Simulation summary

Crystal, Symmetry, Case, Method, Remark, Result, experiment
NiNb2O6, P-421m, -, N12, doubtful: it includes the strain energy of another functional's geometry, enthalpy of formation -2.19 eV atom⁻¹, -
carbon diselenide, P4₂/mnm, starting from the P41212 structure, optB88-vdW, -, enthalpy of formation 0.73 eV atom⁻¹, -
CrCuAl, I4mm, -, HSE06 hybrid DFT, not the ground state; doubtful, electronic DOS in a window of about ±0.2 eV centered on the Fermi energy 0.280 states/eV per atom; mean Fermi velocity ⟨vF⟩ 4.589 10⁵ m/s, -
WV₄C₅, P3m1, -, rMS-RPBEl, -, electronic DOS in a window of about ±0.2 eV centered on the Fermi energy 0.598 states/eV per atom, -
FePt₅, C2/m, -, EAM (force field), without LO-TO splitting, ω_max(Γ) 208 cm-1, -
copper aluminate spinel, -, +1% [001] uniaxial strain, TPSS, -, electronic DOS in a window of about ±0.4 eV centered on the Fermi energy 0.435 states/eV per atom; spin polarization ratio near the Fermi energy -85.21 %; max. atomic spin moment ms 0.652 Bohr magnetons, -
ScV₂Ga₄, I4/mmm, -, r2SCAN meta-GGA, -, length of lattice vector a 6.448 angstrom; c 5.152 angstrom; crystal density 6.601 g/cm3; average nearest-neighbor distance 2.596 angstrom, "a = 6.432, c = 5.216 Å (experimental value quoted from Grin et al.)"
Ba4BiO6, R-3c, -, optPBE-vdW, doubtful: it includes the strain energy of another functional's geometry, enthalpy of formation -2.45 eV atom⁻¹, -
InGa₅Al₂As₈, C2, at a pressure of 4.5 GPa, GGA-PBEsol, -, computed smallest valence-to-conduction band gap at the same k-point 0.904 eV, -
MgHg₅S₂Te₄, P3m1, "(0001) biaxial strain, ε∥ = +2.4%, ε⊥ = 0", GGA-PBEsol, -, total energy per atom referenced to zero strain 10.29 meV atom⁻¹; half-trace of the in-plane stress tensor (compression negative) 2.170 GPa, -
CaB2F8, P-3m1, -, rev-vdW-DF2, doubtful, c 4.954 angstrom, -
TiRu₄Al₃, Fmmm, -, MACE-MPA-0 (machine-learned potential), -, cell volume per atom 13.9 A^3/atom, -
In3N2P, Cmc21, -, HSE12s, -, computed E_gap 1.06 eV, -
Al₇P₄Sb₃, R3, (112̄0)-plane biaxial strain: -3%, HSE06 hybrid DFT, -, cell volume per atom 22.9 A^3/atom, -
Ga2BN3, Imm2, at 2.5 GPa, revTPSS, -, computed smallest valence-to-conduction band gap at the same k-point 2.561 eV, -
MnPd, P4/mmm, (001)-plane biaxial strain: +1%, PBEsol+DMFT, not the ground state, long-time d-shell moment in the paramagnet (maximum over sites) 3.940 Bohr magnetons; instantaneous d-shell moment (maximum over sites) 4.024 Bohr magnetons, -